| Formula | Space group | Case | Theory | Remark | Volume [A^3/atom] | measured |
|---|---|---|---|---|---|---|
| rhombohedral Sn3C6Si5 | R3m, #160 | - | GGA-PBEsol | - | 15 | - |
| Ba2In5Al3 | P-4m2 | at 1 GPa | r²SCAN | - | 27 | - |
| Fe3SnS2 | P63/mmc | - | DFT-LDA | - | 16 | - |
| cubic boron nitride | F-43m, #216 | +1% equibiaxial strain in (111) | DFT-LDA | - | 6 | unstrained BN (F-43m): volume 5.91 Å³/atom (diffraction) |
| triclinic C12H4N2Se2 | P-1, #2 | - | r2SCAN+D3(BJ) | - | 13 | - |
| SiN2 | Pa-3 | - | r²SCAN | - | 7 | - |
| Ta4AlW5 | P4/mmm | -2.4% biaxial strain in the (100) plane | MACE-MPA-0 (machine-learned potential) | - | 16 | - |
| rhombohedral CoCr2TiSe6 | R3, #146 | - | r²SCAN | - | 19 | - |
| orthorhombic InAl3P4 | Amm2, #38 | +2% equibiaxial strain in (100) | OFR2 | - | 22 | - |
| C28H24N2O4S4 | P-1 | - | rVV10 | doubtful: the cell isn't fully relaxed | 10 | volume 10.78 Å³/atom (296 K, diffraction) |
| tetragonal Zr2Ta3NbN2 | P4mm, #99 | -1.6% equibiaxial strain in (001) | PET-OMat-S (machine-learned potential) | - | 15 | - |
| orthorhombic La4Ir3Zn | Pmm2, #25 | uniaxially strained by +1.5% along [100] | PET-MAD-S 1.6 (machine-learned potential) | - | 24 | - |